Calculated properties

At the DD-PBE0 level, lanthanum(III) tungstate (#15) shows a computed width of the largest electronic gap close to EF of 6.314 eV and a computed occupied-unoccupied gap of 6.314 eV. At the B1WC level, InGa4Al2N7 (#8) shows a computed width of the largest electronic gap close to EF of 2.208 eV and a computed occupied-unoccupied gap of 2.208 eV. Measurements on undoped Cu2CdGeS4 (Pmn21) find a band gap of 2.04 eV (powder, external quantum efficiency edge). At the HSE06 hybrid DFT level, neutral Cu_Cd in stannite copper cadmium germanium sulfide (32-atom supercell) shows a computed width of the largest electronic gap close to EF of 1.556 eV and a computed occupied-unoccupied gap of 0.000 eV. At the DFT (PBEsol) level, Hg_Zn (site 1 of 4) in Cd2Zn4S3Se3 (#6) (1 out of 8) shows a computed width of the largest electronic gap close to EF of 0.840 eV and a computed occupied-unoccupied gap of 0.840 eV. According to r2SCAN+rVV10, Sb substituting for Te (site 3 of 3) in In4Ga4Se5Te3 (Pm) (1 in 6) (remark: doubtful: the result may owe much to the strain of another method's geometry) has a computed width of the largest electronic gap close to EF of 0.757 eV. In the lab, MgSiP2 (I-42d) shows a band gap of 2.34 eV (chalcopyrite, UV-vis-NIR transmittance). At the rVV10 level, chalcopyrite magnesium silicon phosphide shows a computed width of the largest electronic gap close to EF of 1.373 eV and a computed occupied-unoccupied gap of 1.373 eV. At the M05-2X level, Sn_Si in wurtzite-stannite Cu2HgSiSe4 (1 out of 4) shows a computed width of the largest electronic gap close to EF of 3.502 eV and a computed occupied-unoccupied gap of 3.502 eV. According to HSE06 hybrid DFT, Ga7PSb6 (P1) has a computed width of the largest electronic gap close to EF of 0.725 eV and a computed occupied-unoccupied gap of 0.725 eV.